Computed values

Sr-Ni compound SrNi in P6_3/mmc, on the lattice of BaNi; LDA; maximum atom-resolved spin moment: 0.095 Bohr magnetons
strontium dichloride in P-3m1; DD-RSH-CAM; calculated min. direct gap: 8.440 eV [expt.: SrCl2 (Fm-3m): band gap = 7.5 eV]
In4P3As in P3m1, +0.8% uniaxial strain along [0001]; vdW-DF3-opt2; E_strain: 0.469 meV per atom; tension-positive uniaxial stress: 0.751 GPa
Ba2Sr2P2O in I4/mmm, -1% biaxial strain in the (001) plane; HSE06; lowest zone-centre optic mode frequency (negative when imaginary): 58.82 cm⁻¹
Bi2Se2Te in Immm; r²SCAN+D3(BJ); calculated electronic band gap: 0.52 eV [expt.: Bi2Se2Te (alloy, R-3m): band gap = 0.25 eV (ARPES at 10-80 K)]
Sr2AlGeP in P2_1/m; r²SCAN; calculated electronic band gap: 0.21 eV
LiY2AuO2Te2 in P-4m2, +2.4% uniaxial strain along [100]; HSE06 (remark: without LO-TO splitting); highest-frequency Γ mode without LO–TO splitting: 470 cm⁻¹
RbLiMg3O4 in Cm; PBEsol; volume: 12.7 Å^3/atom
Ga4Al3P4As3 in R3m; HSE06; calculated min. direct gap: 2.053 eV; directionally averaged hole effective mass (harmonic mean): 0.278 m₀
Li6PO5F in F-43m; SOGGA; lowest zone-centre optic mode frequency (negative when imaginary): -195.6 cm⁻¹; mean clamped-ion dielectric constant: 2.482; zero-frequency electronic refractive index (directional average): 1.575; birefringence (ne − no): 0.000
copper gallium disulfide in P-4m2, on the lattice of CuGaSe2; PET-OMAD-S+D3(BJ) (machine-learned potential); lowest zone-centre optic mode frequency (negative when imaginary): 85.04 cm⁻¹
AuCu3 in Pmm2; LDA; average DOS within approximately ±0.2 eV of the Fermi level: 0.300 states/eV per atom; average Fermi velocity: 8.623 10⁵ m/s